We ran rVV10 on argon (Ar) [Pm3̄n] and found that its atomic volume is 36 Å^3/atom. When BaCdPt₂In [F222] is calculated with DFT-r2SCAN, the atomic volume is 24 Å^3/atom. When MgZr₂Rh [P4mm] (pressure: 6 GPa) is calculated with DFT-r2SCAN, the atomic volume is 19 Å^3/atom. We ran PET-MAD-S 1.6 (machine-learned potential) on Mg2SSe [P-4m2] (+1% biaxial strain in the (100) plane) and found that its atomic volume is 25 Å^3/atom. When TaW₅ [Cmmm] (ε_[001] = -2.4%, uniaxial) is calculated with HISS, the atomic volume is 16 Å^3/atom. We ran DFT-HSE06 on LaCuSi [P6₃/mmc] and found that its atomic volume is 22 Å^3/atom. When it is measured, the volume is 21.41 Å³/atom (diffraction). When wurtzite ZnSe [P63mc] (at 4 GPa) is calculated with DFT (LDA), the atomic volume is 21 Å^3/atom. In the lab, ZnSe (P63mc) at ambient pressure shows a volume of 22.39 Å³/atom (diffraction). When CoWP₂ [P6₃/mmc] is calculated with PET-OMat-S (machine-learned potential), the atomic volume is 13 Å^3/atom. When TiPt₂S₂Se₄ [P3m1] is calculated with HSE06+D3(BJ), the atomic volume is 19 Å^3/atom. We ran DFT-r2SCAN on K₂MgCdAs₂ [P4̄m2] and found that its atomic volume is 27 Å^3/atom. We ran HISS on stannite Ag₂CoSnS₄ (+0.8% (100) biaxial strain) and found that its atomic volume is 23 Å^3/atom. When ordered Mg₀.₅Cd₀.₅S [R3m] (ε_[0001] = -0.5%, uniaxial) is calculated with DFT-r2SCAN, the atomic volume is 24 Å^3/atom. When tricalcium dinitride (Ca₃N₂) [P3̄m1] is calculated with DFT-HSE06, the atomic volume is 17 Å^3/atom. We ran DFT (LDA) on 1T-hafnium(IV) sulfide (pressure: 1 GPa) and found that its atomic volume is 20 Å^3/atom. We ran DFT-r2SCAN on Sr2Cu [Fm-3m] and found that its atomic volume is 37 Å^3/atom. We ran PET-OMat-S (machine-learned potential) on Ba2CrSbO6 [Fm-3m] and found that its atomic volume is 14 Å^3/atom.